Simulation summary

Zn replacing Li (Zn(Li)) in lithium hydride (LiH) (R-3m) (-2.4% (111) epitaxial strain, dopant fraction 1/16) was studied in PET-OMat-S (machine-learned potential), where its substitutional energy equals 2.36 eV.
Within MACE-MPA-0 (machine-learned potential), RuCoAl2 (R-3m) is found to have a Voigt–Reuss–Hill shear modulus of 115.3 GPa, a Hill-averaged Young's modulus of 289.0 GPa, an elastic modulus C11 of 359.1 GPa, an elastic modulus C12 of 120.2 GPa, an elastic modulus C13 of 108.0 GPa and an elastic modulus C33 of 362.9 GPa.
Within PW91, the (010) face of titanium monosilicide (TiSi) (Cmmm) (t_film = 12.4 Å) (remark: doubtful: it includes the strain energy of another functional's geometry) is found to have a specific surface energy of 1.06 J m⁻².
Within HSE06@PBE, an orthorhombic indium monosulfide(001) slab (t_film = 7.9 Å) is found to have an electron affinity (EA) of 4.00 eV.
The (0001) surface of hcp Ni (P63/mmc) (4.0 Å film) was studied in WC, where its calculated VBM–CBM gap equals 0.00 eV. Measurements on bulk Ni (Fm-3m) find a band gap of 0 eV (a metal, no gap).
zinc-blende tantalum carbide was studied in rev-vdW-DF2, where its electronic density of states near the Fermi level (within about 0.2 eV) equals 0.358 states/eV per atom and its mean Fermi speed equals 6.957 10⁵ m/s.
ordered In₀.₇₅Ga₀.₂₅Se (I-42m) was studied in DFT (r2SCAN), where its formation enthalpy equals -0.57 eV per atom.
A nanosheet of TaSnSe₂S₂ (Pm) (1-layer-thick film) was studied in PBE+D3(BJ), where its avg. NN distance r_NN equals 2.533 Å, its thickness between the outermost atoms equals 3.024 Å, its a-axis lattice constant equals 3.603 Å and its b lattice parameter equals 6.652 Å.
A nanosheet of AgGaBr₄ (C2/m) (1-layer-thick film) was studied in PBE+D3(BJ), where its IP equals 6.04 eV.
Within PET-OMAD-S (machine-learned potential), wurtzite Si₀.₅Ge₀.₅ is found to have a formation enthalpy of 0.02 eV per atom.
Within DFT (r2SCAN), N replacing H (N(H)) in Li₄RhH₄ (I4/m) (site fraction 1/16) (remark: doubtful: it includes the strain energy of another functional's geometry) is found to have a substitutional energy of 0.01 eV.
Within DFT-PBE, an In₂Al₃P₂As₃(11-20) slab (R3m) (t_film = 6.2 Å) is found to have an IP of 5.32 eV.
an ordered Ge₀.₅Si₀.₅O₂(100) slab (P2₁) (t_film = 4.3 Å) was studied in LAK, where its specific surface energy equals 0.62 J m⁻².
an orthorhombic SrCuO₂(001) slab (t_film = 7.8 Å) was studied in PET-MAD-S 1.6 (machine-learned potential), where its specific surface energy equals 0.99 J m⁻².
Within DFT (r2SCAN), an ordered Ga₀.₈Al₀.₂P(11-20) slab (R3m) (t_film = 7.7 Å) is found to have an electron affinity (EA) of 4.20 eV.
Ti replacing Zr (Ti(Zr)) in HfZrCN (R3m) (site fraction 1/7) was studied in DFT (r2SCAN), where its electronic density of states near the Fermi level (within about 0.4 eV) equals 0.237 states/eV per atom.
La₄ScAlLu₂O₁₂ (Cm) was studied in DFT-PBE (remark: doubtful: the cell and its end members may not have kept one structure), where its ΔH_mix relative to La₂ScLuO₆ (Pm) and La₂AlLuO₆ (Pm) equals 18.13 meV per atom.
Zn replacing Ag (Zn(Ag)) (site 3 of 4) in AgAl (Pm) (12.5% Zn doping, +1.5% biaxial strain in the (001) plane) was studied in DFT-PBEsol, where its a-axis lattice constant equals 5.661 Å, its b lattice parameter equals 2.981 Å, its c-axis lattice parameter equals 7.803 Å, its ⟨d⟩ from the doped site to its 12 NNs equals 2.838 Å and its change in average atomic volume equals 0.046 %.
Within optB88-vdW, neutral H at an interstitial site (Hᵢ) in nevskite (bismuth monoselenide) (P-3m1) (36-atom supercell, Bi-rich conditions) (remark: doubtful: it includes the strain energy of another functional's geometry) is found to have a ΔE_f of 1.34 eV.
Within DFT-PBEsol, a CsCl-type NiMn(110) slab (t_film = 8.1 Å) is found to have an electronic density of states near the Fermi level (within about 0.2 eV) of 0.675 states/eV per atom, a spin polarization near E_F of -13.80 % and a largest local spin magnetic moment μ_spin of 3.561 Bohr magnetons.
The neutral P self-interstitial (Pᵢ) in Al₃PAs₂ (Imm2) (pure-element reservoirs, 54-atom supercell) was studied in DFT-PBE (remark: doubtful: it includes the strain energy of another functional's geometry), where its ΔE_f equals 3.31 eV.
The (100) surface of Al4BSb5 (Imm2) (8.4 Å film) was studied in DFT-PBE, where its calculated direct gap E_g,dir equals 0.509 eV.
Within DFT-PBEsol, the (010) face of tungsten diphosphide (WP₂) (Cmc2₁) (t_film = 5.6 Å) is found to have an electronic density of states near the Fermi level (within about 0.2 eV) of 0.814 states/eV per atom.
The (010) face of barium pernitride (BaN₂) (C2/c) (t_film = 4.4 Å) was studied in DFT-PBEsol, where its work function φ equals 1.76 eV.